DFT results

| formula | symmetry | system | measured | theory | remark | result |
|---|---|---|---|---|---|---|
| trigonal RhCdTlBr6 | No. 149 | - | - | DFT-HSE06 | - | lowest optical phonon frequency at Γ (imaginary shown as negative) 20.58 cm⁻¹ |
| orthorhombic AlSc2N3 | No. 71 | - | - | HLE17 | - | calculated lowest direct bandgap 2.043 eV |
| DyGeTe3 | P-31m | - | - | rVV10 | - | calculated VBM–CBM gap 0.00 eV |
| cubic InCu4Sc | No. 216 | - | - | r2SCAN+rVV10 | - | volume 14.2 Å³/atom |
| FeSnSi | I4/mmm | - | - | PET-OMat-S (machine-learned potential) | - | Voigt–Reuss–Hill shear modulus 63.44 GPa; Young's modulus (Voigt–Reuss–Hill average) 158.2 GPa; maximum zone-centre phonon frequency ω_max of the modelled cell 395.7 cm⁻¹; mixing enthalpy with respect to P4/mmm FeSi2 and P4/mmm FeSn2 65.67 meV per atom; Poisson's ratio (Voigt–Reuss–Hill average) 0.247; longitudinal wave speed c_L in a polycrystal 5.159 km s⁻¹ |
| Hf2SnS2Se4 | P3m1 | -1.5% biaxial strain in the (0001) plane | - | PET-OMAD-S+D3(BJ) (machine-learned potential) | without LO-TO splitting | highest Γ-point phonon frequency 338 cm⁻¹ |
| tetragonal GaYCu2Se4 | No. 121 | - | - | MS2 | - | calculated VBM–CBM gap 1.21 eV |
| hexagonal Ga2TeSe | No. 187 | ε_[11-20] = -1.2%, uniaxial | - | rVV10 | - | E(ε) − E(0) 0.866 meV per atom; stress along the uniaxial loading direction (positive for tension) -0.824 GPa |
| monoclinic AcLaLi4K2As4 | No. 12 | biaxially strained by +1% in the (001) plane, cell otherwise fixed | - | DFT-PBEsol | without LO-TO splitting | highest Γ-point phonon frequency 383 cm⁻¹ |
| rhombohedral Ti2WHfC4 | No. 160 | constrained to the TaWTi2C4 lattice | - | PET-OMAD-S (machine-learned potential) | - | lowest optical phonon frequency at Γ (imaginary shown as negative) 102.2 cm⁻¹ |
| rhombohedral Ag3K3P2 | No. 166 | - | - | PBEsol+D3(BJ) | - | formation energy -0.30 eV atom⁻¹ |
| tetragonal RhNb2 | No. 140 | - | - | DFT-PBEsol | - | volume 16.7 Å³/atom |
| HgZnSe2 | Pna21 | - | - | Stillinger-Weber (force field) | - | Θ_D (elastic) 205.2 K |
| Ba2Mn3As2O2 | I-4m2 | - | - | HISS | doubtful | calculated VBM–CBM gap 0.80 eV |
| tetragonal Al7NP6 | No. 119 | - | - | PET-OMAD-S (machine-learned potential) | - | volume 18.6 Å³/atom |
| monoclinic Ga2Cd2CaN4 | No. 8 | - | - | DFT-PBEsol | - | Θ_D (elastic) 402.0 K |
| KNO3 | R3m | +1% biaxial strain in the (10-10) plane, other dimensions held | - | DFT-r2SCAN | - | hole effective mass (harmonic mean over directions) 3.578 m_e; E(ε) − E(0) -0.090 meV per atom; average of the two in-plane principal stresses (tension taken as positive) 0.423 GPa |
| zinc-blende MgSe | F-43m | - | - | DFT-PBEsol | - | average κ_L at 300 K 18.40 W m⁻¹ K⁻¹; average κ_L at 300 K (isotopically pure) 19.68 W m⁻¹ K⁻¹ |
| In3GaN2As2 | Cm | -0.5% biaxial strain in the (010) plane | - | DFT-HSE06 | - | calculated VBM–CBM gap 0.00 eV |
| cubic Ba2P | No. 225 | - | - | HISS+SOC | - | density of states N(E) averaged over approximately E_F ± 0.2 eV 0.472 states/eV per atom; average Fermi velocity 4.857 10⁵ m/s; Voigt–Reuss–Hill shear modulus 14.56 GPa; Young's modulus (Voigt–Reuss–Hill average) 37.96 GPa; elastic stiffness coefficient c11 66.42 GPa; elastic stiffness coefficient c12 15.07 GPa |
| tetragonal Cu2AgNi | No. 99 | - | - | optB86b-vdW | - | volume 12.8 Å³/atom |
| orthorhombic Ga6InAs5Sb2 | No. 44 | under biaxial strain of +1% in the (001) plane | - | DFT-PBEsol | - | volume 25.3 Å³/atom |
| monoclinic TlMoOCl4 | No. 5 | - | - | PBEsol+SOC | - | highest spin moment of any atom 0.767 μ_B; highest atom-resolved orbital moment m_L in absolute value 0.033 μ_B |
| tetragonal ZnAu2Sc2In3 | No. 115 | - | - | r2SCAN+SOC | doubtful: it includes the strain energy of another functional's geometry | formation energy -0.47 eV atom⁻¹ |
| rhombohedral NiLiTe2 | No. 166 | - | - | DFT-PBEsol | - | density of states N(E) averaged over approximately E_F ± 0.2 eV 0.698 states/eV per atom; average Fermi velocity 4.596 10⁵ m/s; Voigt–Reuss–Hill shear modulus 18.23 GPa; Young's modulus (Voigt–Reuss–Hill average) 48.06 GPa; elastic stiffness coefficient c11 76.12 GPa; elastic stiffness coefficient c12 26.84 GPa |
| orthorhombic GeS | No. 62 | +4.5% shear deformation between [010] and [100] | - | optB88-vdW | - | E(ε) − E(0) 2.329 meV per atom; τ_shear 0.740 GPa |
| cubic AlNb3C | No. 221 | - | - | DFT-r2SCAN | - | volume 15.8 Å³/atom |
| Na2Li2HfO4 | C2/m | - | - | DFT-r2SCAN | - | a-axis length 10.91 angstrom; lattice parameter b 3.189 angstrom; cell parameter along the c axis 7.731 angstrom; volumetric mass density 4.729 g/cm³; average nearest-neighbor distance 2.038 angstrom; conventional unit cell angle β 127.8 ° |
| zinc-blende ZnS | F-43m | +2% uniaxial strain along [110] | unstrained ZnS (F-43m): volume 19.78 Å³/atom (diffraction) | Stillinger-Weber (force field) | - | volume 19.9 Å³/atom |
| Mg4SeTe3 | R3m | - | - | DFT-r2SCAN | - | volume 31.8 Å³/atom |
| tetragonal RbCsGeBr4 | No. 107 | biaxially strained by +2% in the (110) plane, cell otherwise fixed | - | evGW0@r2SCAN | - | calculated VBM–CBM gap 2.58 eV |
| TiN | - | +1.2% shear deformation between [001] and [110] | - | MEAM (force field) | - | E(ε) − E(0) 0.712 meV per atom; τ_shear 1.981 GPa |